Mn2Fe5Pt (space group Amm2)
functional: PET-OMat-S (machine-learned potential)
ΔE_f: 0.0 eV atom⁻¹

Cd1 Co1 O2 (space group Pmmm, No. 47), 4.5 GPa
functional: PBEsol
D(E) averaged from about 0.4 eV below to about 0.4 eV above E_F: 0.895 states/eV per atom
largest atomic spin magnetic moment: 2.411 μ_B

Cd2 Hg2 S2 Se1 Te1 (space group Pm, No. 6)
functional: AM05
computed band-gap energy: 0.0 eV

Al1 Ga2 Gd1 O6 (space group Cm, No. 8)
functional: PBEsol
mass density: 5.697 g/cm³
mean nearest-neighbour (NN) spacing: 1.879 Å
unit-cell parameter a: 10.97 Å
unit-cell edge length b: 3.359 Å
unit cell dimension c: 6.966 Å
∠(a, c) of the conventional cell: 107.6 degrees

rhombohedral aluminum carbide (space group R-3m, No. 166), +2% strain applied along the [0001] axis
functional: PBEsol
wavenumber of the lowest-lying optical phonon at the Brillouin zone centre (negative if imaginary): 166.8 cm⁻¹

La1 O6 Ti2 Y1 (space group Fm-3m, No. 225)
functional: RPBE
V/N: 12 Å³ per atom

Ba1 Hf2 O6 Sr1 (space group R3m, No. 160)
functional: MACE-MPA-0 (machine-learned potential)
remark: doubtful
ΔE_f: -3.5 eV atom⁻¹

lead metastannate (PbSnO3) (space group P4mm, No. 99)
functional: rev-vdW-DF2
V/N: 14 Å³ per atom
measured: PbSnO3 (Fd-3m): volume = 15.39 Å³/atom (diffraction)

Hf1 S4 Ti1 (space group Pmmn, No. 59), in the HfZrS4 lattice
functional: PBEsol
mean nearest-neighbour (NN) spacing: 2.489 Å
mean distance between the titanium site and the 4 closest atoms: 2.462 Å

SnZnO2 (space group P4mm)
functional: PBE+D3(BJ)
ΔE_f: -1.1 eV atom⁻¹

C1 Mg2 Na2 S1 (space group P4mm, No. 99), +1.5% equibiaxial strain in (001), other strain components zero
functional: PW91
orientationally averaged effective hole mass (harmonic average): 0.879 m_0

Zr2InC (space group P63/mmc), on the lattice of Ti2InC
functional: WC
D(E) averaged from about 0.2 eV below to about 0.2 eV above E_F: 0.347 states/eV per atom

Al9 Co2 Eu1 (space group P6/mmm, No. 191), +1.5% strain applied along the [1-100] axis
functional: MACE-MPA-0 (machine-learned potential)
V/N: 18 Å³ per atom
measured: unstrained Al9 Co2 Eu1 (P6/mmm): volume = 17.40 Å³/atom (293 K, diffraction)

Ga1 In1 P2 (space group P3m1, No. 156)
functional: GFN1-xTB (tight binding)
remark: without LO-TO splitting
highest optical phonon frequency at Γ: 341 cm⁻¹
measured: Ga1 In1 P2 (alloy, F-43m): highest zone-centre phonon = 372 cm⁻¹ (infrared transmission)

Nb2AsP (space group Pc), -1% uniaxial strain along [100]
functional: r2SCAN
E(ε) − E(0): 1.978 meV/atom
σ_uniaxial (tensile > 0): -3.675 GPa

Bi1 Co1 (space group P63/mmc, No. 194)
functional: PET-OMat-S (machine-learned potential)
V/N: 19 Å³ per atom

Hf1 N2 Zr1 (space group P-6m2, No. 187), P-6m2-ordered, unlike-pair fraction 50%
functional: AM05
V/N: 12 Å³ per atom

Al2 As1 P1 (space group P-4m2, No. 115)
functional: GFN1-xTB (tight binding)
second-order elastic constant C44: 44.09 GPa
ν (Hill average): 0.291
H_V (empirical estimate): 5.051 GPa
isotropic aggregate V_P: 6.060 km s⁻¹
v_t (polycrystal): 3.288 km s⁻¹
Debye temperature from elastic constants: 393.1 K

Cu3 Ir1 (space group Cmmm, No. 65)
functional: PET-MAD-S 1.6 (machine-learned potential)
V/N: 13 Å³ per atom

WTiV2O8 (space group Pm), +3.6% shear strain between [010] and [001]
functional: r2SCAN
magnetic moment per atom: 0.3 μ_B/atom

InAgHf2O6 (space group I-42m)
functional: SevenNet-0 (machine-learned potential)
wavenumber of the lowest-lying optical phonon at the Brillouin zone centre (negative if imaginary): -185.3 cm⁻¹

SnPtS4 (space group P2/m), on the lattice of TiPtS4
functional: HSE06
computed lowest direct band-gap energy E_dir: 2.350 eV

B2 Ga1 In1 N6 Sc2 (space group C2, No. 5)
functional: LDA
computed lowest direct band-gap energy E_dir: 1.838 eV

Al1 Cu3 In2 O6 (space group P-3m1, No. 164), +1% equibiaxial strain in (10-10), other strain components zero
functional: PBEsol
electron effective mass m*: 0.53 m_0

Hf1 O8 Si1 Ti1 Zr1 (space group P2, No. 3), (100) biaxial strain, ε = +2%
functional: LDA
electron effective mass m*: 0.97 m_0

As4 Ba8 H2 O1 (space group I4/mmm, No. 139)
functional: PBEsol
V/N: 30 Å³ per atom

rhombohedral BiFeO3 (space group R3c), at 1.5 GPa
functional: HSE06
magnetic moment per atom: 0.0 μ_B/atom
measured: BiFeO3 (perovskite): saturation moment per atom = 0.01 μB (in a saturating field, 5 K, weak ferromagnetism of canted antiferromagnet, epitaxial film, SQUID magnetometry)

Cu1 Li1 Sb1 (space group P63mc, No. 186)
functional: PET-OMAD-S (machine-learned potential)
ΔE_f: -0.3 eV atom⁻¹

O4 Si1 Sn1 (space group Cmmm, No. 65)
functional: HSE06@PBE
computed band-gap energy: 4.2 eV

As1 B4 N3 (space group P3m1, No. 156)
functional: LDA
V/N: 7 Å³ per atom

Ge1 Pd2 Si1 (space group C222, No. 21)
functional: LAK
remark: doubtful: it includes the strain energy of another functional's geometry
ΔE_f: 0.0 eV atom⁻¹

Hf1 O6 Pb2 Zr1 (space group P4/mmm, No. 123)
functional: r2SCAN
remark: doubtful
orientationally averaged effective hole mass (harmonic average): 1.587 m_0